First-principles data

titanium iridium silicide (TiIrSi) [Pnma] by DFT-HSE06 → DOS within ~0.4 eV of E_F 0.480 states/eV per atom
CdNa2SiSe4 [I-4] by DFT-HSE06 → theoretical largest gap near E_F 2.966 eV, theoretical highest occupied to lowest unoccupied eigenvalue gap 2.966 eV
Ti2Ag intermetallic [I4/mmm], silicon on the titanium site, 1 in 18 by DFT-PBEsol → DOS within ~0.4 eV of E_F 0.807 states/eV per atom
SrScIn intermetallic, thin (100)-oriented layer, about 7 Å thick (on the ordered crystal's own axes), with Al for the outermost In by optB88-vdW → DOS within ~0.2 eV of E_F 1.023 states/eV per atom
Mg2RhIn3 intermetallic [Pmma] by v2-sregTM → DOS within ~0.4 eV of E_F 0.344 states/eV per atom
Li2MgCdBi2 intermetallic [P-4m2] by DFT-r2SCAN → lattice parameter a 4.829 Å, unit-cell edge length c 6.790 Å
indium gallium aluminum phosphide (In3GaAl4P8) [P3m1], silicon on the gallium site, 1 in 4 by DFT-PBEsol → ΔE_sub 1.1 eV
calcium aluminum bismuth oxide (Ca2AlBiO6) [P21/c], (0 1 0) surface, 8.4 Å film by TM (remark: doubtful: it includes the strain energy of another functional's geometry) → surface formation energy 1.5 J/m2
niobium platinum germanide (NbPtGe) [Pnma] by MACE-MPA-0 (machine-learned potential) → ΔH_f -0.6 eV atom⁻¹
Y4PtZn2Al [R-3m], Ga substituting for Zn, 1 in 8 by GAM → DOS within ~0.4 eV of E_F 0.660 states/eV per atom
scandium tin silicide (Sc3Sn3Si2) [P-62m] by MS2 (remark: doubtful: it includes the strain energy of another functional's geometry) → mixing energy relative to Sc3Si5 and Sc3Sn5 in the P-62m structure 20.91 meV per atom
lanthanum oxide (La2O3) [R-3c], (0001) surface, 10.3 Å film by r2SCAN+D4 → ionisation energy 2.8 eV
Ca3PdAg2 [P4/mmm], Ni substituting for Pd, 1 in 4 by N12 → DOS within ~0.4 eV of E_F 0.585 states/eV per atom
MgLaNiAl [Cmc21], (110) surface, 7.9 Å film by DFT-PBEsol → surface formation energy 1.3 J/m2
WPt3 [Pmmn], (100) surface, 9.1 Å film by HSEsol+SOC → DOS within ~0.2 eV of E_F 0.473 states/eV per atom
anti-NiAs-type NbN by vdW-DF3-opt1 → DOS within ~0.4 eV of E_F 0.216 states/eV per atom
chalcopyrite AlCuTe2, silver on the copper site, 1 in 8 by DFT (LDA) → theoretical largest gap near E_F 1.174 eV, theoretical highest occupied to lowest unoccupied eigenvalue gap 1.174 eV; vs experimental value: undoped AlCuTe2 (I-42d): band gap 2.06 eV
potassium gold chloride (KAuCl2) [P63/mmc], (11-20) surface, 12.4 Å film by DFT-r2SCAN → conduction band minimum below the vacuum level 2.2 eV
In6PAs2Sb3 [P3m1], C substituting for P, 1 in 4 by MACE-MPA-0 (machine-learned potential) → ΔE_sub 3.2 eV
CaCuBi intermetallic, thin (110)-oriented layer, about 9 Å thick by DFT-PBEsol → DOS within ~0.2 eV of E_F 0.135 states/eV per atom
Li2TlCl3 [Immm], (010) surface, 10.2 Å film by DFT-r2SCAN → conduction band minimum below the vacuum level 2.4 eV
Zn4Si3GeO12 [R3] by SCAN+rVV10 (remark: doubtful: it includes the strain energy of another functional's geometry) → ΔH_f -2.2 eV atom⁻¹
iron antimonide (Fe5Sb4) [I4/m] by PET-OMat-S (machine-learned potential) → atomic volume 18 Å^3/atom
Ba3NiN2O [P4/mmm], P substituting for N, 1 in 8 by B3LYP (remark: doubtful) → maximum local spin moment 1.133 μB
NbSn2 intermetallic [I4/mmm], (1 0 0) surface, 5.4 Å film by DFT-r2SCAN → theoretical energy gap 0.0 eV; vs experimental value: bulk NbSn2 (Fddd): band gap 0 eV (a metal, no gap)
scandium copper tin sulfide (ScCuSnS3) [Cmc21], neutral vacant sulfur site (next to 1 Cu, 2 Sc and 1 Sn), 36-atom cell by DFT-HSE06 → theoretical largest gap near E_F 1.137 eV, theoretical highest occupied to lowest unoccupied eigenvalue gap 1.137 eV
YRhAuAg intermetallic [Pmmm], lithium on the silver site, 1 in 8 by r2SCAN+SOC → ΔE_sub -0.3 eV
magnesium mercury zinc telluride (MgHgZn2Te4) [P3m1], (11-20) surface, 11.0 Å film by DFT-PBEsol → conduction band minimum below the vacuum level 3.8 eV
AuAg2 [I4/mmm], Pd substituting for Ag, 1 in 18 by DFT (LDA) (remark: doubtful: it includes the strain energy of another functional's geometry) → ΔE_sub -0.3 eV
palladium fluoride (PdF5) [C2/c], neutral fluorine self-interstitial, 36-atom cell, Pd-rich by DFT-r2SCAN (remark: doubtful: it includes the strain energy of another functional's geometry) → formation energy E_f 2.0 eV
Ge2Bi3SbTe8 [Pm] by r2SCAN+rVV10 → calculated density 7.034 g/cm³, ⟨d_NN⟩ 2.991 Å, lattice parameter a 7.486 Å, unit-cell parameter b 4.318 Å, unit-cell edge length c 14.20 Å, lattice angle β of the conventional cell 100.0 degrees
potassium aluminum fluoride (K2AlF6), thin (10-10)-oriented layer, about 10 Å thick (on the ordered crystal's own axes) by HSE12 → E_vac − E_F 8.9 eV